Relaxed structures from a DFT study of interstitial Cu in PbZrO3 (Pbam)

They can include metastable forms and reference structures, such as a clean host or a free molecule. Learned potentials proposed many of the starting structures, and made any amorphous part.

A periodic cell (48 O, 16 Pb and 16 Zr atoms), relaxed in DD-RSH-CAM with forces of up to 0.12 eV/Å left:
80
Lattice="-5.9157 0 8.2202 5.9157 0 8.2202 0 11.8259 0" pbc="T T T"
O 0.026 11.8 1.842
O 0.169 2.853 1.905
O -0.046 5.879 1.961
O -0.185 8.998 1.98
Zr 1.431 4.532 2.069
Zr -1.415 7.366 2.075
O -1.221 1.607 4.095
O 1.617 4.226 4.074
O -1.685 7.57 4.088
O 1.312 10.2 4.087
Pb 1.189 1.754 4.306
Pb 1.865 7.557 4.305
Pb -1.068 10.148 4.3
Pb -1.787 4.349 4.401
O -2.951 5.889 5.916
O 2.964 5.88 5.889
O 3.125 3.029 5.998
O -0.139 8.933 6.041
O -2.941 0.018 6.124
O 0.226 2.826 6.087
O -2.699 3.102 6.129
O -0.035 5.854 6.079
O -3.15 8.723 6.127
O 2.776 8.723 6.101
O 0.009 11.781 6.052
O 2.991 11.812 6.085
Zr -1.498 1.404 6.185
Zr 4.391 1.433 6.185
Zr 1.436 4.489 6.222
Zr -1.393 7.339 6.2
Zr -4.348 10.442 6.192
Zr 1.569 10.424 6.19
O 4.667 1.536 8.185
O -1.242 1.671 8.198
O -4.198 4.301 8.191
O 1.673 4.302 8.216
O -1.7 7.443 8.197
O 4.198 7.433 8.194
O 1.343 10.137 8.195
O -4.601 10.164 8.198
Pb -1.828 4.176 8.347
Pb -4.074 7.691 8.329
Pb -4.795 1.698 8.377
Pb 1.191 1.689 8.443
Pb 1.815 7.695 8.352
Pb -1.1 10.269 8.525
Pb 4.823 10.344 8.507
Pb 4.14 4.384 8.594
O 0.04 11.808 10.029
O -3.12 8.768 10.14
O 0.232 2.808 10.211
O -2.771 3.042 10.181
O 3.13 3.021 10.154
O 3.016 5.824 10.178
O 2.774 8.727 10.173
O -0.174 8.99 10.174
O -2.871 11.783 10.188
O 3.027 11.786 10.193
Zr -1.521 1.446 10.305
Zr 4.405 1.451 10.314
Zr 1.409 4.521 10.318
O -2.962 5.904 10.254
O 0.015 5.925 10.276
Zr -1.418 7.328 10.296
Zr -4.322 10.417 10.309
Zr 1.582 10.41 10.311
O -1.196 1.572 12.298
O 1.657 4.197 12.321
O -1.69 7.57 12.306
O 1.328 10.197 12.311
Pb 1.156 1.74 12.475
Pb -1.886 4.34 12.53
Pb 1.837 7.593 12.549
Pb -1.097 10.184 12.589
O 0.239 2.797 14.333
O -0.016 5.887 14.307
O -0.135 8.926 14.255
O -0.02 11.747 14.256
Zr 1.407 4.503 14.403
Zr -1.4 7.347 14.417

A periodic cell (1 Cu, 48 O, 16 Pb and 16 Zr atoms, charge +2, atomic moments summing to 0.9 μB), relaxed in r2SCAN:
81
Lattice="-5.9157 0 8.2202 5.9157 0 8.2202 0 11.8259 0" pbc="T T T"
O 0.132 2.858 1.765
O -0.151 8.97 1.785
Zr 1.405 4.438 2.036
Zr -1.411 7.375 2.034
O 0.008 0 2.416
O 0.001 5.911 2.371
Pb 1.157 1.411 4.12
O -1.297 1.819 4.112
O 1.567 4.047 4.112
Pb -1.628 4.613 4.115
Pb 1.64 7.205 4.109
O -1.578 7.764 4.112
O 1.296 9.994 4.112
Pb -1.158 10.396 4.104
O -2.898 5.862 5.808
O 2.897 5.943 5.811
O 0 11.819 5.808
O -0.005 5.904 5.853
O -2.97 0.008 6.011
O 2.969 11.799 6.007
Zr -1.541 1.47 6.148
Zr 1.537 10.341 6.148
Zr 4.38 1.429 6.193
Zr -4.425 4.397 6.208
Zr 1.406 4.438 6.189
Zr -1.409 7.376 6.188
Zr 4.423 7.416 6.21
Zr -4.384 10.381 6.191
O 0.139 2.85 6.45
O -2.82 3.063 6.41
O 3.132 3.088 6.361
O -3.139 8.717 6.359
O 2.813 8.744 6.408
O -0.142 8.96 6.449
O -1.19 1.109 8.22
O 4.726 1.107 8.224
Pb -4.714 1.518 8.244
Pb 1.203 1.518 8.199
Pb 4.195 4.364 8.186
O -4.182 4.815 8.237
O 1.732 4.813 8.206
O -1.741 7 8.205
O 4.177 7.002 8.238
Pb -4.197 7.446 8.186
Pb -1.207 10.3 8.198
Pb 4.708 10.3 8.245
O -4.73 10.695 8.224
O 1.185 10.697 8.22
Pb -1.722 4.364 8.259
Pb 1.717 7.444 8.255
O 0.172 2.815 10.006
O 3.092 3.058 10.027
O -3.108 8.738 10.043
O -0.185 9.003 10.013
O -2.788 3.086 10.083
O 2.773 8.714 10.085
Zr 1.492 4.396 10.235
Zr -1.492 7.415 10.233
Zr -1.535 1.431 10.251
Zr 4.377 1.47 10.297
Zr -4.376 10.342 10.294
Zr 1.533 10.381 10.252
O 2.955 0 10.433
O 0.001 5.908 10.378
O -2.936 11.791 10.437
O -3.017 5.941 10.632
O 3.02 5.86 10.636
O 0.005 11.823 10.709
Pb 1.128 1.444 12.334
O -1.353 1.803 12.332
Pb -2.009 4.144 12.334
O 1.263 4.329 12.332
Cu -0.003 5.908 12.331
O -1.279 7.481 12.332
Pb 2.001 7.671 12.331
O 1.355 10.008 12.332
Pb -1.133 10.368 12.327
O 0 11.819 13.954
O -0.002 5.907 14.285
O 0.175 2.812 14.658
O -0.181 8.999 14.653
